With r2SCAN+U, we obtain for CrTi2O5 (P-1) an energy release (−ΔE) for reaction with water ice of 0.65 eV per molecule.
With r²SCAN, we obtain for NaPtGaO4 (Imma, #74) a crystal density of 7.10 g/cm^3, a decomposition energy ΔE_d (compound minus competing phases) of -15 meV atom⁻¹ and a cohesive energy of 4.47 eV per atom.
With phonons alone in r2SCAN, at 300 K, we obtain for Zr2BN (Cmcm, #63) a conduction-electron mean free path at 300 K calculated with r2SCAN plus any correction for spin-orbit interaction of 7.0 nm and a phonon-limited electrical resistivity at 300 K (r2SCAN, including any spin-orbit correction) of 31.73 uOhm cm.
With r2SCAN, from the optical spectrum, we obtain for W2AlSi3 (P4mm, #99) an intraband plasma frequency of 3.56 eV.
Calculations on Hf3Ni2Si3 (Cmcm, #63) with r2SCAN, from the optical spectrum yield an intraband plasma frequency of 3.35 eV.
With HSE06, we obtain for Sr3Ag2O5 (I-4m2, #119) an average volume per atom of 16.6 A^3/atom.
With r2SCAN+DMFT at 600 K with J = 0.1 eV and a fixed double counting, paramagnetic, from the conductivity under 0.5 eV, we obtain for Fe4Ni5 (I4/mmm, #139) (j: 0.1, double counting: fixed, bands: r2scan, kelvin: 600, wavelength: 5000) a DMFT plasma energy from the partial conductivity sum rule with a cutoff of 0.5 eV of 6.08 eV.
With r2SCAN+rVV10, we obtain for Mo3Te3Br (R-3, #148) a compression modulus of 38 GPa.
With r2SCAN, from the Fermi surface, we obtain for La2Al3Sn (Pmm2, #25) a mean plasma energy ħω_p of 3.31 eV.
With HSE06, we obtain for Mg2AsN3 (Cmc21, #36) a calculated band-gap energy of 4.10 eV.
Calculations on Tl2MnSnSe4 (I-42m, #121) with r²SCAN yield a compression modulus of 28 GPa.
Calculations on Ga2SnTe (I-42d, #122) with HSE06 yield a calculated band-gap energy of 0.69 eV.
Calculations on BaErCd4 (P6/mmm, #191) with r²SCAN yield a crystal density of 7.25 g/cm^3, a decomposition energy ΔE_d (compound minus competing phases) of -12 meV atom⁻¹ and a DOS at E_F of 0.65 per eV per atom.
With Meep, on r2SCAN with the gap of HSE06, we obtain for Ba2V2O7 (P-1, #2) a WGP ER (λ = 193 nm) of 23.9 dB and a WGP transmission T (λ = 193 nm) of 34 %.
Calculations on ilmenite-type ZnSnO3 with rev-vdW-DF2 yield an average volume per atom of 11.6 A^3/atom.
Calculations on the (100) surface of LaSbS3 (P21/c) with r2SCAN+rVV10 yield a valence band maximum below the vacuum level of 5.15 eV.
Calculations on AlSiTe3 (P-31m) with HSE06+D3 yield a calculated minimum vertical gap between the valence and conduction bands of 1.69 eV, a crystal density of 5.39 g/cm^3 and a decomposition energy ΔE_d (compound minus competing phases) of -62 meV atom⁻¹.
With r2SCAN+rVV10, we obtain for BiGa2Te4 (P4/nnc) a formation energy per atom of -0.36 eV per atom.
Calculations on MgSbO3 (R3) with AMSET without the carriers' screening of phonons (r2SCAN's bands fitted to HSE06's, with spin-orbit coupling) yield an electron mobility at 900 K (AMSET) of 2 cm²/Vs, an AMSET-calculated power factor (PF) at 900 K, maximised over electron concentration of 2.4 μW/(cm K²), an AMSET-predicted Seebeck coefficient α at 900 K for 10¹⁹ cm⁻³ electron doping of -419 μV/K, a peak n-type ZT at 900 K with an assumed lattice thermal conductivity of 0.19, an electron mobility μ_e at 900 K along the second-highest-mobility axis (AMSET) of 3 cm²/Vs and a polar optical phonon scattering rate of electrons in the pure crystal at 900 K of 769.0 per ps.
Calculations on Sr2AuSb (Fm-3m, #225) with r2SCAN+rVV10 yield a crystal density of 6.81 g/cm^3, a decomposition energy ΔE_d (compound minus competing phases) of 14 meV atom⁻¹ and a cohesive energy of 3.66 eV per atom.
With r2SCAN0, we obtain for KCaBO3 (C2/c, #15) a total (electronic + ionic) dielectric constant of 8.1.
Calculations on Ti3GeO8 (Amm2) with r²SCAN yield a calculated minimum vertical gap between the valence and conduction bands of 2.06 eV.
With r2SCANh, of the electrons alone, at long wavelengths, we obtain for orthorhombic LaScO3 (Pnma) a birefringence Δn of 0.040 and a refractive index of 2.095. In experiments on LaScO3 (Pnma), the refractive index is 2.15 (film, ellipsometry at 400 nm).
Calculations on the (110) surface of pyrochlore La2Hf2O7 (Fd-3m) with r²SCAN yield a surface energy per unit area of 1.23 J/m².
With r²SCAN, we obtain for MgHgIn (P-62m, #189) a formation energy per atom of -0.11 eV per atom.
With r²SCAN, we obtain for Ti2Cu (I4/mmm) a crystal density of 5.80 g/cm^3, a decomposition energy ΔE_d (compound minus competing phases) of -21 meV atom⁻¹, a cohesive energy of 4.54 eV per atom and a DOS at E_F of 0.45 per eV per atom.
With r²SCAN, we obtain for Ti3SiN2 (P63/mmc, #194) a current spin polarisation (positive for majority spin) of 0.00 %, a min. plasma freq. over all directions of 2.99 eV, an intraband plasma frequency maximised over crystal directions of 3.23 eV, a ρλ figure of merit of 17.4 10⁻¹⁶ Ω m², a ρ × λ (best axis) of 15.9 10⁻¹⁶ Ω m² and a resistivity–mean free path product along the least favorable axis of 21.3 10⁻¹⁶ Ω m².
With Meep, on r2SCAN+rVV10, we obtain for Ga2SnBi2 (I4/mmm) a WGP ER (λ = 248 nm) of 18.3 dB and a WGP transmission T (λ = 248 nm) of 58 %.
With r²SCAN, we obtain for Ti3CSe (Cmcm, #63) a line resistivity at 8 nm linewidth and 300 K (square cross-section, r2SCAN with any spin-orbit coupling correction) of 69.7 uOhm cm, an electron Drude lifetime τ_D at T = 300 K from r2SCAN, with spin–orbit correction if any of 12.9 fs, a phonon-limited resistivity at 77 K from the Ziman formula (r2SCAN, including any spin-orbit correction) of 6.28 uOhm cm, a plasma energy ħω_p (r2SCAN) of 2.47 eV, a temperature coefficient of the phonon-limited resistivity at 300 K (r2SCAN, with any spin-orbit correction) of 0.409 % per K and a ratio of worst-direction to best-direction resistivity in r2SCAN, after any SOC correction of 1.86.
Calculations on LiTiF5 (C2/c, #15) with r2SCAN+U yield a formation energy per atom of -3.51 eV per atom.
With Boltzmann equation in r2SCAN, we obtain for PbSb2O6-type SrSb2O6 (P-31m, #162) a relative coherence contribution to the lattice thermal conductivity at 300 K (BTE, r2SCAN) of 1.93 %, a ratio of maximum to minimum directional lattice thermal conductivity at 300 K from the Boltzmann transport equation with the r2SCAN functional of 2.66, a 300 K lattice thermal conductivity (LTC) in the lowest-κ direction from r2SCAN Boltzmann transport calculations of 4.90 W m⁻¹ K⁻¹, a mean fractional phonon linewidth at T = 300 K from r²SCAN Boltzmann transport calculations of 0.96 % and a r²SCAN-calculated mean κ_ph at 300 K of 10.31 W m⁻¹ K⁻¹.
Calculations on Mg3In2S6 (C2/m, #12) (temperature: 300, grain: 20) with r²SCAN yield a c-axis phonon thermal conductivity κ_ph at T = 300 K (Boltzmann transport equation, r²SCAN meta-GGA) of 2.11 W m⁻¹ K⁻¹.